Computed values

At the PBE+D3(BJ) level, W3MoSe8 (Pmm2) (-0.75% biaxial strain in the (010) plane) shows a reciprocal of the direction-averaged inverse hole effective mass of 0.907 m₀, a ΔE vs. the undeformed cell of 1.794 meV atom⁻¹ and a half-trace of the in-plane stress tensor (compression negative) of -1.784 GPa.

According to optB88-vdW, tetragonal LuYAl₂O₆ (No. 123) has an electron effective mass of 0.47 m₀.

At the B3LYP level, wurtzite cadmium telluride (P6<sub>3</sub>mc, #186) ([0001] axis strained uniaxially by -1.5%) shows a calculated minimum direct band gap of 1.658 eV. In the lab, CdTe (P63mc) shows a band gap of 1.47 eV (film, UV-Vis absorption).

According to GGA-PBEsol, B<sub>3</sub>NP<sub>2</sub> (P3m1, #156) has an electron effective mass of 0.42 m₀.

At the MACE-MPA-0 (machine-learned potential) level, intermetallic Y<sub>4</sub>AgHg<sub>2</sub>Cd (R-3m, #166) shows a frequency of the lowest Γ-point optical mode (negative values denote imaginary frequencies) of 47.42 cm^-1.

According to PW91, monoclinic sodium hydroxide (P2<sub>1</sub>/m, #11) (+0.75% (010) biaxial strain) has a calculated band gap E<sub>g</sub> of 3.13 eV.

At the CHGNet 0.3.0 (machine-learned potential) level, La2FeAlO6 (P4/mmm) (at 12 GPa) shows an average volume per atom of 11.0 Å³/atom.

At the GGA-PBE level, Be<sub>3</sub>ZnO<sub>3</sub>Se (Pm, #6) ([100] axis strained uniaxially by +1.5%) shows an average volume per atom of 11.4 Å³/atom.

According to GGA-PBE, In<sub>2</sub>AsSb (R3m, #160) ([1-100] axis strained uniaxially by +2%) has an average volume per atom of 33.6 Å³/atom.

According to r²SCAN, CrN (chromium nitride) (I4/mmm, #139) ((001)-plane biaxial strain: -4.5%, cell clamped out of plane) has a calculated band gap E<sub>g</sub> of 0.00 eV.

According to GGA-PBEsol, L12 Fe3Ni (Pm-3m) has a net spin moment of 2.03 μ_B/atom.

According to PET-OMat-S (machine-learned potential), Sc<sub>3</sub>Ga<sub>2</sub>AlN<sub>6</sub> (scandium gallium aluminum nitride) (Cm, #8) (at p = 4 GPa) has an average volume per atom of 12.3 Å³/atom.

According to rVV10, Ge<sub>4</sub>SSe<sub>3</sub> (Pm, #6) ([100] axis strained uniaxially by +1.2%) has a frequency of the lowest Γ-point optical mode (negative values denote imaginary frequencies) of 28.71 cm^-1.

According to r²SCAN, half-Heusler ThNiSn has an average volume per atom of 23.5 Å³/atom. Experiment gives ThNiSn (F-43m) a volume of 23.35 Å³/atom (diffraction).

According to GW (G₀W₀@PBEsol), ilmenite-type lithium tantalate (R-3, #148) (strained +5.4% in shear between [11-20] and [0001]) has a calculated band gap E<sub>g</sub> of 6.35 eV. As measured, unstrained LiTaO3 (R3c) has a band gap of 4.6 eV.

At the rev-vdW-DF2 level, W<sub>2</sub>SeTe<sub>3</sub> (P3m1, #156) (-1.6% (0001) biaxial strain) shows a half-trace of the in-plane stress tensor (compression negative) of -2.853 GPa.